DFT results

Crystal  Symmetry  System  Theory  Remark  Result  experiment
Hf2Zr3CN4  I4mm  -  PET-OMat-S (machine-learned potential)  without LO-TO splitting  highest-frequency Γ mode without LO–TO splitting 563 cm-1  -
Sb2S3 (antimony(III) sulfide)  -  nanosheet  HSE06  -  calculated direct band gap 1.327 eV  -
monoclinic HfPtS4  P2/m, monoclinic  uniaxial strain ∥ [100]: +2%  PBE+D3(BJ)  -  strain-induced change in total energy 0.733 meV/atom; stress along the uniaxial loading direction (positive for tension) 0.683 GPa  -
BN (boron nitride)  -  nanosheet  PBE+D3(BJ)  -  valence band maximum below the vacuum level 5.92 eV  -
monoclinic FeCoPtNi  P2/m, monoclinic  -  PBEsol  -  magnetic moment per atom 1.35 Bohr magnetons per atom  FeCoPtNi (alloy, Fm-3m): saturation moment per atom 1.452 μB (50 K, isothermal magnetization)
β-quicksilver  -  -  PET-OMat-S (machine-learned potential)  doubtful: it relaxed to a cell whose proportions differ from the given one's by over 8%  V/N 30.1 A^3/atom  Hg (P21/c): volume 45.13 Å³/atom (diffraction)
orthorhombic ordered Mo5Ge1.5Si1.5  Fmm2, orthorhombic  -3.6% axial strain along [100] at fixed cross-section  SCAN  -  DOS near E_F (about ±0.4 eV) 0.538 states/eV per atom  -
GeSi5N8  Pm  +2% biaxial strain in the (001) plane, other dimensions held  PET-OMat-S (machine-learned potential)  -  strain-induced change in total energy 13.65 meV/atom; half-trace of the in-plane stress tensor (compression negative) 9.617 GPa  -
Pb2CGe  R3m  -  r²SCAN  -  D(E_F) 0.218 states/eV per atom  -
orthorhombic TiTaSi4  F222, orthorhombic  -  PBE  -  V/N 14.5 A^3/atom  -
trigonal Ga3Al3As2PSb3  P31m, trigonal  P31m-ordered, unlike-pair fraction 33%  PET-OMat-S+D3(BJ) (machine-learned potential)  -  V/N 25.2 A^3/atom  -
monoclinic TiSiO4 (titanium orthosilicate)  P21, monoclinic  -  SevenNet-0 (machine-learned potential)  -  ΔH_f -2.96 eV per atom  -